Q: What does r²SCAN give for B2 nickel monoaluminide in Pm3̄m?
A: The volume is 11.7 Å³/atom.
In the lab, it shows a volume of 11.96 Å³/atom (diffraction).

Q: What does r²SCAN give for As₂CsRu₂ in I4/mmm?
A: The volume is 24.3 Å³/atom.

Q: What does r2SCAN+rVV10 give for B₂Ba₃S₆ in C2/c?
A: The volume is 26.2 Å³/atom.

Q: What does r2SCAN+rVV10 give for CsCuLa₂Se₄ in Cmcm?
A: The volume is 29.9 Å³/atom.
Measurements on CsCuLa2Se4 (Cmcm) find a volume of 29.83 Å³/atom (diffraction).

Task: estimate the r²SCAN result for Cu₂La₂O₅ in P4₂/m.
Answer: volume 13.6 Å³/atom
As measured, Cu2La2O5 (Pbam) has a volume of 12.44 Å³/atom (10 K, diffraction).

Task: estimate the r²SCAN result for KLiS in P4/nmm.
Answer: volume 21.5 Å³/atom

Task: estimate the r²SCAN result for CoTa₂ in I4/mcm.
Answer: volume 15.3 Å³/atom
In experiments on it, the volume is 15.49 Å³/atom (diffraction).

Q: What does r2SCAN+rVV10 give for rock-salt mercury telluride in Fm3̄m?
A: The volume is 27.6 Å³/atom.
As measured, HgTe (F-43m) has a volume of 33.50 Å³/atom (diffraction).

Q: What does r2SCAN+rVV10 give for C₆H₈N₂NiO₄S in Cmcm?
A: The volume is 8.5 Å³/atom.
In experiments on it, the volume is 8.83 Å³/atom (293 K, diffraction).

Q: What does r²SCAN give for WO3 in P212121?
A: The volume is 13.3 Å³/atom.
In experiments on WO3 (P21/c), the volume is 13.22 Å³/atom (diffraction).

Task: estimate the r2SCAN+U result for Mg2VO3 in Immm.
Answer: volume 9.6 Å³/atom

Q: What does r²SCAN give for BaSr4Au2O8 in I4/mmm?
A: The volume is 15.6 Å³/atom.

Task: estimate the r2SCAN+rVV10 result for AgAlSTe in I2₁2₁2₁.
Answer: volume 25.2 Å³/atom

Q: What does r2SCAN+rVV10 give for Mn2PS6 in P-31m?
A: The volume is 18.0 Å³/atom.

Q: What does r²SCAN give for CuMoO₄ (copper molybdate) in P1̄?
A: The volume is 12.0 Å³/atom.
Experimentally, it has a volume of 11.13 Å³/atom (diffraction).

Task: estimate the r2SCAN+rVV10 result for As₂K₂Pt in Cmcm.
Answer: volume 27.3 Å³/atom

Task: estimate the r²SCAN result for ordered HgGe₀.₅Si₀.₅P₂ in I4̄.
Answer: volume 21.8 Å³/atom

Q: What does r2SCAN+rVV10 give for Ga2CrS4 in P-1?
A: The volume is 20.1 Å³/atom.

Q: What does r²SCAN give for LuO₆Y₃ in C2?
A: The volume is 14.7 Å³/atom.

Q: What does r²SCAN give for AgGaSe₄Zn₂ in Pm?
A: The volume is 24.0 Å³/atom.

Task: estimate the r2SCAN+U result for Li2Fe(SO4)2 in P21/c.
Answer: volume 11.8 Å³/atom

Q: What does r²SCAN give for B₃Ca₄KO₉ in Ama2?
A: The volume is 11.7 Å³/atom.
Experiment gives it a volume of 11.73 Å³/atom (296 K, diffraction).

Q: What does r²SCAN give for Na₂S₂O₃ (sodium thiosulfate) in P2₁/c?
A: The volume is 15.5 Å³/atom.
When it is measured, the volume is 15.81 Å³/atom (diffraction).

Q: What does r²SCAN give for As₂MgZn₂ in P3̄m1?
A: The volume is 19.0 Å³/atom.